DFT results

According to r2SCAN+rVV10, CaPb2Cl6 [C2/m] has a density ρ of 4.249 g/cm^3, an average distance from each atom to its closest neighbor of 2.777 angstrom, a lattice constant a of 16.52 angstrom, a b lattice parameter of 4.243 angstrom, a c lattice constant of 7.448 angstrom and a β (conventional cell) of 92.28 °. At the r²SCAN level, HgGa4P4Se [R3m] shows a density ρ of 5.226 g/cm^3, an average distance from each atom to its closest neighbor of 2.380 angstrom, a lattice constant a of 3.904 angstrom, a c lattice constant of 49.27 angstrom and a P-site bond length averaged over the 4 nearest neighbours of 2.380 angstrom. According to HSE06, Ba4SbTe2Cl [I4/mmm] has a density ρ of 4.705 g/cm^3, an average distance from each atom to its closest neighbor of 3.449 angstrom, a lattice constant a of 6.956 angstrom, a c lattice constant of 14.03 angstrom and a Ba-site bond length averaged over the 6 nearest neighbours of 3.488 angstrom. When AlAsO4 (alarsite, P3121) is measured, the density is 3.32 g/cm³. At the r²SCAN level, AlAsO4 [I-4] shows a density ρ of 2.806 g/cm^3, an average distance from each atom to its closest neighbor of 1.693 angstrom, a lattice constant a of 5.093 angstrom, a c lattice constant of 7.570 angstrom and an As-site bond length averaged over the 4 nearest neighbours of 1.682 angstrom. According to r²SCAN, AgZnCsSe2 [Cmme] has a density ρ of 5.235 g/cm^3, an average distance from each atom to its closest neighbor of 2.735 angstrom, a lattice constant a of 6.180 angstrom, a b lattice parameter of 14.24 angstrom, a c lattice constant of 6.690 angstrom and an average distance between Zn and its 4 nearest neighbours of 2.497 angstrom. In experiments on TaLuBa2O6 (Fm-3m), a = 8.376 Å (diffraction). According to HSE06, double perovskite TaLuBa2O6 has a density ρ of 8.188 g/cm^3, an average distance from each atom to its closest neighbor of 2.206 angstrom, a lattice constant a of 8.384 angstrom and a Lu-site bond length averaged over the 6 nearest neighbours of 2.202 angstrom. According to r²SCAN, InGa2As3 [P3m1] has a density ρ of 5.381 g/cm^3, an average distance from each atom to its closest neighbor of 2.480 angstrom, a lattice constant a of 4.110 angstrom, a c lattice constant of 10.11 angstrom and an In-site bond length averaged over the 4 nearest neighbours of 2.592 angstrom. According to r²SCAN, NbMo2 [Fd-3m] has a density ρ of 9.223 g/cm^3, an average distance from each atom to its closest neighbor of 2.778 angstrom, a lattice constant a of 7.430 angstrom and an average distance between Mo and its 6 nearest neighbours of 2.627 angstrom. At the PBEsol level, W3TiC4 [Cmmm] shows a density ρ of 13.28 g/cm^3, an average distance from each atom to its closest neighbor of 2.156 angstrom, a lattice constant a of 6.117 angstrom, a b lattice parameter of 8.639 angstrom, a c lattice constant of 3.063 angstrom and a W-site bond length averaged over the 6 nearest neighbours of 2.166 angstrom. According to r2SCAN+D3(BJ), GeAlSbSe [P3m1] has a density ρ of 4.527 g/cm^3, an average distance from each atom to its closest neighbor of 2.490 angstrom, a lattice constant a of 3.935 angstrom, a c lattice constant of 8.217 angstrom and an Al-site bond length averaged over the 4 nearest neighbours of 2.473 angstrom. According to r²SCAN, Zn4SO3 [P-43m] has a density ρ of 5.271 g/cm^3, an average distance from each atom to its closest neighbor of 2.036 angstrom, a lattice constant a of 4.756 angstrom, an average distance between S and its 4 nearest neighbours of 2.238 angstrom and an average distance between O and its 4 nearest neighbours of 2.007 angstrom. According to HSE06, ordered Rb0.5Cs0.5ISe3 [Pm] has a density ρ of 3.970 g/cm^3, an average distance from each atom to its closest neighbor of 2.714 angstrom, a lattice constant a of 5.800 angstrom, a b lattice parameter of 7.790 angstrom, a c lattice constant of 8.808 angstrom and a β (conventional cell) of 96.13 °.